Simulation summary

- Sr4Hg3Ga (space group Pmm2): DFT (r2SCAN) density 6.483 g/cm3, nearest-neighbor distance averaged over all atoms 3.210 Å, unit-cell edge length a 4.343 Å, b-axis lattice constant 4.947 Å, lattice parameter c 12.18 Å, mean distance between the mercury site and the 2 closest atoms 3.065 Å
- RbAsS3 (space group Immm, No. 71): hybrid DFT (HSE06) density 2.730 g/cm3, nearest-neighbor distance averaged over all atoms 2.433 Å, unit-cell edge length a 7.215 Å, b-axis lattice constant 8.910 Å, lattice parameter c 9.710 Å, mean distance between the rubidium site and the 18 closest atoms 4.016 Å
- ordered Na2Li2Hf0.5Ti0.5O4 (space group P-1, No. 2): DFT (r2SCAN) density 3.857 g/cm3, nearest-neighbor distance averaged over all atoms 2.014 Å, unit-cell edge length a 5.638 Å, b-axis lattice constant 6.256 Å, lattice parameter c 6.260 Å, mean distance between the titanium site and the 6 closest atoms 2.017 Å
- SrIn2O4 (space group C2/m, No. 12): r²SCAN+D3(BJ) density 6.599 g/cm3, nearest-neighbor distance averaged over all atoms 2.122 Å, unit-cell edge length a 4.593 Å, b-axis lattice constant 4.593 Å, lattice parameter c 9.381 Å, β (conventional cell) 104.2 deg
- TlCuSe (space group P6_3/mmc, No. 194): DFT (r2SCAN) density 8.041 g/cm3, nearest-neighbor distance averaged over all atoms 2.722 Å, unit-cell edge length a 4.123 Å, mean distance between the thallium site and the 12 closest atoms 3.404 Å
- MoNb2Si3Ge3 (space group C2): DFT (r2SCAN) density 7.203 g/cm3, nearest-neighbor distance averaged over all atoms 2.598 Å, unit-cell edge length a 4.816 Å, b-axis lattice constant 8.425 Å, lattice parameter c 6.635 Å, β (conventional cell) 90.01 deg
- Mg2Hg3Zn2Se7 (space group R3m): hybrid DFT (HSE06) density 5.917 g/cm3, nearest-neighbor distance averaged over all atoms 2.560 Å, unit-cell edge length a 4.223 Å, lattice parameter c 72.71 Å, mean distance between the selenium site and the 4 closest atoms 2.592 Å
- WP (space group P63/mmc): DFT (r2SCAN) density 12.26 g/cm3, nearest-neighbor distance averaged over all atoms 2.457 Å, unit-cell edge length a 3.116 Å, lattice parameter c 13.83 Å, mean distance between the phosphorus site and the 6 closest atoms 2.497 Å; vs observed: WP (Pnma): density = 12.4 g/cm³
- CuAl2AsSe2 (space group I-4m2, No. 119): DFT (r2SCAN) density 4.403 g/cm3, nearest-neighbor distance averaged over all atoms 2.424 Å, unit-cell edge length a 3.954 Å, lattice parameter c 16.91 Å, mean distance between the arsenic site and the 4 closest atoms 2.438 Å
- Hg2Zn3Se2STe2 (space group P1), P1 order with 59% unlike pairs: DFT-PBEsol density 6.599 g/cm3, nearest-neighbor distance averaged over all atoms 2.479 Å, unit-cell edge length a 7.285 Å, b-axis lattice constant 8.393 Å, lattice parameter c 9.390 Å
- Au3NiSn3 (space group R-3, No. 148): DFT (r2SCAN) density 11.69 g/cm3, nearest-neighbor distance averaged over all atoms 2.700 Å, unit-cell edge length a 7.615 Å, lattice parameter c 17.07 Å, mean distance between the nickel site and the 9 closest atoms 2.777 Å
- PbCdSn2TeSe3 (space group Pmm2, No. 25): DFT (r2SCAN) density 6.819 g/cm3, nearest-neighbor distance averaged over all atoms 2.971 Å
- Na2MnF6 (space group P-31m, No. 162), antiferromagnetic order between adjacent (0001) planes: DFT (r2SCAN) density 3.238 g/cm3, nearest-neighbor distance averaged over all atoms 1.917 Å
- W2Ru2Cu3Ni (space group Pmmm, No. 47): DFT (r2SCAN) density 13.08 g/cm3, nearest-neighbor distance averaged over all atoms 2.558 Å
- RbCdCO3H (space group P-6m2): DFT (r2SCAN) density 4.265 g/cm3, nearest-neighbor distance averaged over all atoms 1.701 Å, unit-cell edge length a 5.368 Å, lattice parameter c 4.038 Å, mean distance between the rubidium site and the 6 closest atoms 2.712 Å
- YbNiIn5 (space group P4/mmm, No. 123): DFT-PBEsol density 8.852 g/cm3, nearest-neighbor distance averaged over all atoms 2.832 Å, unit-cell edge length a 4.534 Å, lattice parameter c 7.354 Å, mean distance between the nickel site and the 8 closest atoms 2.695 Å
- Cu6MgGe (space group Amm2, No. 38): DFT (r2SCAN) density 7.885 g/cm3, nearest-neighbor distance averaged over all atoms 2.553 Å, unit-cell edge length a 7.475 Å, b-axis lattice constant 5.192 Å, lattice parameter c 15.57 Å
- Co3Ag3Cu (space group Cm, No. 8): DFT (r2SCAN) density 9.566 g/cm3, nearest-neighbor distance averaged over all atoms 2.532 Å, unit-cell edge length a 9.856 Å, b-axis lattice constant 2.730 Å, lattice parameter c 7.287 Å, β (conventional cell) 93.28 deg
- CrIr (space group P4/mmm, No. 123): DFT (r2SCAN) (remark: doubtful: a missing or small moment may come from starting with too little spin, or none) density 15.73 g/cm3, nearest-neighbor distance averaged over all atoms 2.620 Å, unit-cell edge length a 2.655 Å, lattice parameter c 3.656 Å, mean distance between the chromium site and the 12 closest atoms 2.632 Å
- Heusler MnPd2In, (001) biaxial strain, ε = +2%: DFT-PBEsol density 10.08 g/cm3, nearest-neighbor distance averaged over all atoms 2.737 Å, shortest In–neighbor distance in the first coordination shell 2.737 Å, longest In bond length in the first coordination shell 2.737 Å, strain along the (001) plane normal -3.468 %
- LiAgC2N2 (space group R-3m, No. 166): DFT (r2SCAN) density 3.264 g/cm3, nearest-neighbor distance averaged over all atoms 1.494 Å, unit-cell edge length a 3.338 Å, lattice parameter c 26.38 Å, mean distance between the lithium site and the 6 closest atoms 2.269 Å
- Ag2PdO2 (space group Immm, No. 71): DFT (r2SCAN) density 8.827 g/cm3, nearest-neighbor distance averaged over all atoms 2.242 Å, unit-cell edge length a 2.959 Å, b-axis lattice constant 5.628 Å, lattice parameter c 8.001 Å, mean distance between the silver site and the 17 closest atoms 2.960 Å; vs observed: a = 3.008, b = 4.555, c = 9.898 Å (diffraction, on the paper's own axes)
- Hf2TeSeH2Br2 (space group Pm, No. 6): HSE06+D3 density 7.572 g/cm3, nearest-neighbor distance averaged over all atoms 2.403 Å, unit-cell edge length a 6.194 Å, b-axis lattice constant 3.585 Å, lattice parameter c 7.453 Å, β (conventional cell) 106.1 deg
- KRbNaHoF6 (space group P4/nmm, No. 129): DFT-PBEsol density 4.000 g/cm3, nearest-neighbor distance averaged over all atoms 2.278 Å, unit-cell edge length a 6.196 Å, lattice parameter c 9.225 Å
- CoZr4N5 (space group I4/m, No. 87): DFT (r2SCAN) (remark: not the ground state) density 7.020 g/cm3, nearest-neighbor distance averaged over all atoms 2.233 Å, unit-cell edge length a 7.184 Å, lattice parameter c 4.527 Å, mean distance between the cobalt site and the 6 closest atoms 2.304 Å
- AgCuAlInSe4 (space group I-4, No. 82): DFT (r2SCAN) density 5.323 g/cm3, nearest-neighbor distance averaged over all atoms 2.467 Å, unit-cell edge length a 5.779 Å, lattice parameter c 11.75 Å, mean distance between the selenium site and the 4 closest atoms 2.521 Å
- PbHgS2 (space group I-42d, No. 122): DFT (r2SCAN) density 7.252 g/cm3, nearest-neighbor distance averaged over all atoms 2.650 Å, unit-cell edge length a 7.043 Å, lattice parameter c 8.713 Å, mean distance between the mercury site and the 4 closest atoms 2.577 Å
- RbNaCdTe2 (space group P2/m, No. 10): DFT-PBEsol density 4.553 g/cm3, nearest-neighbor distance averaged over all atoms 3.101 Å
- Ba2Cr4As4N (space group Pmmm, No. 47), antiferromagnetic order between adjacent (100) planes: DFT (r2SCAN) density 5.806 g/cm3, nearest-neighbor distance averaged over all atoms 2.475 Å
- D022 VAl3: DFT (r2SCAN) density 3.798 g/cm3, nearest-neighbor distance averaged over all atoms 2.646 Å, unit-cell edge length a 3.742 Å, lattice parameter c 8.235 Å, mean distance between the aluminum site and the 12 closest atoms 2.737 Å; vs observed: a = 3.78, c = 8.321 Å (D022)
- Ba2HfO4 (space group I4/mmm): DFT (r2SCAN) density 7.339 g/cm3, nearest-neighbor distance averaged over all atoms 2.250 Å, unit-cell edge length a 4.166 Å, lattice parameter c 13.48 Å, mean distance between the hafnium site and the 6 closest atoms 2.090 Å
- Mo3CoPt2Ni2 (space group Pmmm, No. 47): DFT-PBEsol density 13.37 g/cm3, nearest-neighbor distance averaged over all atoms 2.596 Å, unit-cell edge length a 3.748 Å, b-axis lattice constant 3.885 Å, lattice parameter c 7.284 Å, mean distance between the molybdenum site and the 12 closest atoms 2.666 Å